Simulation summary

compound & space group & system & method & remark & result & experiment \\
\hline
LiMgH3 & R3c & neutral Mg-on-Li antisite, 70-atom cell & DFT (PBE) & - & mean outward NN displacement Δr around the defect -0.028 angstrom; largest host-atom relaxation distance 0.113 angstrom & - \\
LaB$_{6}$ (lanthanum hexaboride) & Pm$\bar{3}$m, No. 221 & neutral La vacancy (VLa), 28-atom simulation cell & r2SCAN meta-GGA & - & mean outward NN displacement Δr around the defect -0.010 angstrom; largest host-atom relaxation distance 0.014 angstrom & - \\
1T-SnSe2 & P-3m1 & sheet, 4 layers & HSE06@PBE & - & ionization potential (IP) 6.3 eV & - \\
ZrTiSe4 & P2/m & sheet, 1 layer & PBE+D3(BJ) & - & cleaving energy 0.5 J/m² & - \\
Si5GeC2 & P-42m & - & DFT-LDA & - & volume 14 Å^3/atom & - \\
ordered In$_{0.5}$Ga$_{0.5}$P$_{0.25}$As$_{0.5}$Sb$_{0.25}$ & Pmm2, No. 25 & - & DFT-LDA & - & E$_{form}$ -0.2 eV atom⁻¹ & - \\
C$_{3}$Hf$_{4}$N(11$\bar{2}$0) slab & R$\bar{3}$m, No. 166 & 4.9 Å thick film & DFT (PBE) & - & work function 3.5 eV & - \\
Sc-Hf compound ScHf$_{3}$ & P6$_{3}$/mmc, No. 194 & Zr replacing Sc (ZrSc), on 1 of 6 sublattice sites & revPBE & doubtful: it includes the strain energy of another functional's geometry & substitution energy 0.0 eV & - \\
C$_{2}$Hf$_{2}$NZr & P3m1, No. 156 & neutral Zr antisite on the Hf site (ZrHf) (next to 3 C and 3 N), +2.4% biaxial strain in the (0001) plane, 24-atom supercell & DFT (PBE) & - & D(E) averaged from about 0.4 eV below to about 0.4 eV above E$_{F}$ 0.182 states/eV per atom & - \\
ordered W$_{0.75}$Mo$_{0.25}$ & Immm, No. 71 & - & r2SCAN meta-GGA & - & D(E) averaged from about 0.2 eV below to about 0.2 eV above E$_{F}$ 0.438 states/eV per atom; average Fermi velocity 7.983 10⁵ m/s & - \\
MnP-type palladium monosilicide & - & - & DFT (PBE) & - & volume 15 Å^3/atom & volume = 14.65 Å³/atom (diffraction) \\
MnFeTe$_{2}$ (manganese iron telluride) & P$\bar{3}$m1, No. 164 & - & DFT (PBEsol) & - & volume 19 Å^3/atom & - \\
tetragonal WSi2 & I4/mmm & Hf substituting for W, 1 in 9 & MACE-MPA-0 (machine-learned potential) & - & substitution energy 0.3 eV & - \\
CuI (copper(I) iodide) & P3m1, No. 156 & freestanding sheet, 2 monolayers & HSE06 hybrid DFT & - & theoretical energy gap 3.2 eV & bulk CuI (F-43m): band gap = 2.95 eV (298 K) \\
Sn3Ge5 & R3 & - & DFT-LDA & - & D(E) averaged from about 0.4 eV below to about 0.4 eV above E$_{F}$ 0.335 states/eV per atom & - \\
Cu3Au-type Cu$_{3}$Pt(111) slab & - & 6.5 Å thick film & DFT (PBE) & - & avg. NN distance r$_{NN}$ 2.598 angstrom; film thickness measured between the outermost atomic centers 4.277 angstrom; minimum interatomic distance 2.589 angstrom & - \\
Al$_{6}$As$_{2}$P$_{3}$Sb & C2, No. 5 & - & DFT (PBE) & doubtful & average electronic part of the relative permittivity 9.224; long-wavelength refractive index n$_{∞}$ averaged over polarisation directions 3.037 & - \\
HfCoSi & F-43m & - & rev-vdW-DF2 & - & magnetization M 0.3 μB/atom & - \\
MgCdSn2O6 & R3 & Sb substituting for Sn (site 2 of 2), 1 in 8 & DFT (PBE) & - & cell parameter a 5.473 angstrom; length of lattice vector c 14.68 angstrom; average distance from the dopant site to its 6 nearest neighbors 2.067 angstrom; volumetric strain based on volume per atom 0.930 % & - \\
GeSb$_{2}$SeTe$_{3}$ & - & I replacing Se (ISe) in a sheet, on 1 of 4 sublattice sites & DFT (PBEsol) & - & cell parameter a 4.204 angstrom; thickness excluding van der Waals radii 10.85 angstrom; average distance from the dopant site to its 3 nearest neighbors 3.027 angstrom; relative variation of the area per atom 3.783 % & - \\
BiCdClS$_{2}$ & Pnma, No. 62 & - & HSE06@PBE & - & theoretical energy gap 2.9 eV & - \\
wurtzite GaP & P63mc & (10-10) surface, 13.2 Å film & DFT-LDA & - & E$_{surf}$ 0.9 J/m² & GaP (F-43m): surface energy = 2.6 J/m² (single crystal, (100) face, indentation bend fracture) \\
ordered Cd$_{0.5}$Zn$_{0.5}$PS$_{3}$ & C2, No. 5 & - & PBE+D3(BJ) & - & cell parameter a 6.057 angstrom; b lattice parameter 10.49 angstrom; length of lattice vector c 6.723 angstrom; mass per unit volume 3.514 g/cm3; avg. NN distance r$_{NN}$ 2.159 angstrom; cell angle beta (conventional cell) 107.2 degrees & - \\
hexagonal-diamond Ge & P63/mmc & (11-20) surface, 12.0 Å film, hydrogen-capped & DFT-LDA & - & ionization potential (IP) 4.4 eV & - \\